BEEF-vdW run on CuGa3K2Se6 (space group No. 15) finished: lattice constant a = 11.269 Å, cell parameter along the b axis = 11.303 Å, c = 21.265 Å, unit-cell angle β = 97.69 degrees
HSEsol run on CuSO4·5H2O (space group No. 2) finished: lattice constant a = 5.894 Å, cell parameter along the b axis = 5.976 Å, c = 10.791 Å, lattice angle α = 77.37 degrees, unit-cell angle β = 82.36 degrees, γ = 72.88 degrees; vs expt.: a = 5.968, b = 6.096, c = 10.637 Å (single crystal, 100 K, single-crystal X-ray diffraction, on the paper's own axes)
r²SCAN+rVV10 run on CdGeLi2S4 (space group No. 31) finished: lattice constant a = 7.743 Å, cell parameter along the b axis = 6.807 Å, c = 6.369 Å; vs expt.: a = 7.737, b = 6.85, c = 6.369 Å (296 K, diffraction, on the paper's own axes)
PBE+D3 run on AlF6LiSr (space group No. 163) finished: lattice constant a = 5.111 Å, c = 10.283 Å; vs expt.: a = 5.084, c = 10.21 Å (LiCaAlF6 type)
BLYP run on rock-salt HRb (space group No. 225) finished: lattice constant a = 6.140 Å; vs expt.: a = 6.04 Å (NaCl type (B1))
LAK run on MoSi2-type Hf2Cu (space group I4/mmm) finished: lattice constant a = 3.206 Å, c = 11.353 Å; vs expt.: a = 3.164, c = 11.153 Å (C11b)
r2SCAN run on GeK4P4S12 (space group No. 15) finished: lattice constant a = 12.302 Å, cell parameter along the b axis = 7.928 Å, c = 23.411 Å, unit-cell angle β = 100.43 degrees
BEEF-vdW run on Cu2Y (space group No. 74) finished: lattice constant a = 4.344 Å, cell parameter along the b axis = 6.880 Å, c = 7.413 Å; vs expt.: a = 4.308, b = 6.891, c = 7.303 Å (diffraction, on the paper's own axes)
revPBE+D3 run on B19 TiPd (space group Pmma) finished: lattice constant a = 4.502 Å, cell parameter along the b axis = 2.733 Å, c = 4.789 Å; vs expt.: a = 4.55 Å (powder, X-ray diffraction, on the paper's own axes)
r2SCAN run on B2 RuAl (space group Pm-3m) finished: lattice constant a = 2.986 Å; vs expt.: a = 2.992 Å (quoted from Fleischer et al.)
rVV10 run on Se4Sn2Sr (space group No. 43) finished: lattice constant a = 21.586 Å, cell parameter along the b axis = 21.630 Å, c = 14.830 Å; vs expt.: a = 21.892, b = 21.893, c = 13.547 Å (293 K, diffraction, on the paper's own axes)
PBE run on CsCl-type CuY finished: lattice constant a = 3.482 Å; vs expt.: a = 3.476 Å (CsCl type, 298 K)
HSEsol run on Bi2Mo3O12 (space group P21/c) finished: lattice constant a = 7.646 Å, cell parameter along the b axis = 11.313 Å, c = 11.928 Å, unit-cell angle β = 114.96 degrees
revPBE run on phenakite-type BeF4Li2 finished: lattice constant a = 13.718 Å, c = 9.159 Å; vs expt.: a = 13.281, c = 8.888 Å (X-ray diffraction)
HSE06 run on AlB2-type TiB2 (space group P6/mmm) finished: lattice constant a = 3.014 Å, c = 3.202 Å; vs expt.: a = 3.03, c = 3.22 Å (hexagonal)
PBE run on monoclinic MoO2 (space group No. 14) finished: lattice constant a = 5.582 Å, unit-cell angle β = 120.23 degrees; vs expt.: a = 5.611, b = 4.856, c = 5.628 Å (monoclinic, on the paper's own axes)
B3LYP run on Cu12S13Sb4 (space group No. 217) finished: lattice constant a = 10.623 Å; vs expt.: a = 10.327 Å (tetrahedrite)
MS2 run on c-Zr3N4 (space group I-43d) finished: lattice constant a = 6.740 Å; vs expt.: a = 6.74 Å (cubic (c-Zr3N4))
r²SCANh run on alpha-Al2O3 finished: lattice constant a = 4.745 Å, c = 12.960 Å; vs expt.: a = 4.759, c = 12.91 Å
vdW-DF3-opt2 run on AlB2-type B2Cr finished: lattice constant a = 2.945 Å, c = 3.033 Å; vs expt.: a = 2.969, c = 3.066 Å (θ, AlB2 type)
r²SCANh run on B11Li6O22Rb5 (space group No. 5) finished: lattice constant a = 11.614 Å, cell parameter along the b axis = 7.093 Å, c = 13.735 Å, unit-cell angle β = 107.01 degrees
r2SCAN run on perovskite CaCl3Cs finished: lattice constant a = 5.416 Å; vs expt.: a = 5.399 Å (cubic perovskite, 260 K, neutron powder diffraction)
revTPSS run on tetragonal CsAuCl3 perovskite (space group I4/mmm) finished: lattice constant a = 7.492 Å, c = 11.082 Å; vs expt.: a = 7.495, c = 10.88 Å (tetragonal distorted perovskite, powder X-ray diffraction)
BLYP run on Magnéli phase O7Ti4 finished: lattice constant a = 5.683 Å, cell parameter along the b axis = 7.014 Å, c = 7.225 Å, lattice angle α = 64.27 degrees, unit-cell angle β = 71.09 degrees, γ = 75.06 degrees; vs expt.: a = 5.593 Å (X-ray diffraction, on the paper's own axes)
PBE+D3 run on AsSb (space group No. 160) finished: lattice constant a = 4.063 Å, c = 10.513 Å; vs expt.: a = 4.066, c = 10.889 Å (single crystal, 295 K, single-crystal X-ray diffraction)
revPBE run on L10 RhTi finished: lattice constant a = 2.983 Å, c = 3.421 Å; vs expt.: a = 2.95, c = 3.36 Å (tetragonally distorted CsCl type)
PBEsol run on orpiment (As2S3) (space group P21/c) finished: lattice constant a = 4.052 Å, cell parameter along the b axis = 9.502 Å, c = 12.159 Å, unit-cell angle β = 108.98 degrees; vs expt.: a = 4.22, b = 9.57, c = 11.46 Å (monoclinic layered orpiment, powder XRD, on the paper's own axes)
LDA run on smithsonite (CO3Zn) (space group No. 167) finished: lattice constant a = 4.606 Å, c = 14.549 Å; vs expt.: a = 4.66, c = 14.99 Å (smithsonite)
B3LYP run on PbPt (space group No. 194) finished: lattice constant a = 4.423 Å, c = 5.618 Å; vs expt.: a = 4.25, c = 5.46 Å (NiAs type (B8))
HSE06+D3 run on cubic NiSe2 (remark: D3 may have made this false) finished: lattice constant a = 5.976 Å; vs expt.: a = 5.96 Å (pyrite)
BEEF-vdW run on NiPS3 (space group C2/m) finished: lattice constant a = 5.877 Å, cell parameter along the b axis = 10.173 Å, c = 7.033 Å, unit-cell angle β = 106.10 degrees; vs expt.: a = 5.81 Å (on the paper's own axes)
PBEsol run on S4TaTl3 (space group No. 217) finished: lattice constant a = 7.599 Å; vs expt.: a = 7.67 Å (diffraction)